First-principles data

tetragonal BaSnO₂ [P4mm]; LDA; Hill-averaged shear modulus G_H 34.27 GPa; E_Hill 88.81 GPa; C11 124.7 GPa; C12 92.12 GPa; C13 58.09 GPa
orthorhombic HfZr₃O₈ [Pmm2], (010) plane strained biaxially by +3%; GLLB-SC; theoretical minimum direct energy gap 7.241 eV
cubic CaMgPt₆O₈ [Pm-3]; r2SCAN (remark: doubtful: it includes the strain energy of another functional's geometry); formation energy from the elements -1.12 eV atom⁻¹
ScBi2TiO6 [R3]; PBE; a-axis length 5.807 angstrom; lattice parameter c 13.64 angstrom; mass density 7.590 g/cm3; average nearest-neighbour interatomic distance 2.089 angstrom; minimum first-shell distance around Bi 2.318 angstrom; longest Bi bond length in the first coordination shell 2.680 angstrom
trigonal HfZrSe₃Te [P3m1], (0001) plane strained biaxially by -0.5%; optB88-vdW; D(E) averaged from about 0.2 eV below to about 0.2 eV above E_F 0.180 states/eV per atom
lead monoxide, sheet, constrained to the SnO lattice; WC; ionisation energy 4.59 eV
monoclinic AgGaSSe [Cc]; PBEsol; harmonic mean of the directional hole effective masses 0.211 m_e
monoclinic YGaAl₂N₄ [Cm]; r²SCAN+rVV10; theoretical minimum direct energy gap 3.169 eV
PbSnI₆, sheet, +4.8% in-plane biaxial strain; PBEsol; average nearest-neighbour interatomic distance 2.922 angstrom; thickness excluding van der Waals radii 3.356 angstrom; minimum first-shell distance around Sn 2.876 angstrom; longest Sn bond length in the first coordination shell 2.881 angstrom
WMo3Se3Te5 [P3m1], +3.38% shear strain between [1-100] and [0001]; rev-vdW-DF2; average nearest-neighbour interatomic distance 2.653 angstrom; minimum first-shell distance around Te 2.711 angstrom; longest Te bond length in the first coordination shell 2.726 angstrom
orthorhombic WMoN₂ [Imm2]; PBEsol; volume 9.9 A^3/atom
tetragonal SrCaAl₂O₆ [P4/mmm], uniaxial strain ∥ [001]: +0.75%; MACE-MPA-0 (machine-learned potential); volume 11.2 A^3/atom
tetragonal InHgS [P4/mmm]; PET-MAD-S 1.6 (machine-learned potential); Hill-averaged shear modulus G_H 9.82 GPa; E_Hill 26.79 GPa; highest zone-center phonon frequency of the computed cell 211.2 cm⁻¹
triclinic Cs₂Fe₃CoF₁₀ [P-1]; r2SCAN; largest local magnetic moment (spin contribution) 3.690 μ_B
orthorhombic InGa₂P₃ [Imm2]; HSE06@PBE; theoretical band gap E_g 2.10 eV
rhombohedral GaBAs₂ [R3m], external pressure of 3 GPa; PBE; a-axis length 3.690 angstrom; lattice parameter c 18.50 angstrom; mass density 5.261 g/cm3; average nearest-neighbour interatomic distance 2.178 angstrom; minimum first-shell distance around B 2.064 angstrom; longest B bond length in the first coordination shell 2.223 angstrom
tetragonal Pb₂SSe [P4/mmm], (110) plane strained biaxially by +2.4%; HSE06; theoretical minimum direct energy gap 0.638 eV [measured: unstrained PbS0.5Se0.5 (alloy, Fm-3m): band gap = 0.33 eV (300 K)]
α-germanium monoselenide [Pnma]; LDA (remark: doubtful: it includes the strain energy of another functional's geometry); formation energy from the elements -0.20 eV atom⁻¹ [measured: formation enthalpy = -50.3 kJ/mol (298.15 K)]
PtAgCu4 [Pm]; PBEsol; mass density 11.96 g/cm3; average nearest-neighbour interatomic distance 2.544 angstrom; a-axis length 4.427 angstrom; b 2.735 angstrom; lattice parameter c 6.417 angstrom; cell angle beta (conventional cell) 95.23 °
SrSiN2 [P4/nmm]; PET-MAD-S 1.6 (machine-learned potential); volume 12.6 A^3/atom [measured: SrSiN2 (P21/c): volume = 13.71 Å³/atom (150 K, diffraction)]
monoclinic Ga₅AlP₄As₂ [Cm], (100) plane strained biaxially by -4.5%; HSE06@PBE; theoretical minimum direct energy gap 2.010 eV
monoclinic Hf₃TiN₄ [P2₁/m], (100) plane strained biaxially by +1.2%; PBEsol; volume 11.1 A^3/atom
trigonal Sn₅SiGe₆ [P3m1], (11-20) plane strained biaxially by -2%; PBEsol; a-axis length 4.214 angstrom; lattice parameter c 20.42 angstrom; mass density 5.498 g/cm3; average nearest-neighbour interatomic distance 2.507 angstrom; minimum first-shell distance around Sn 2.592 angstrom; longest Sn bond length in the first coordination shell 2.783 angstrom
monoclinic GeSi₃ [Pm], (001) plane strained biaxially by -1.5%; PBE; longest Ge bond length in the first coordination shell 2.437 angstrom; strain along the (001) plane normal 0.617 %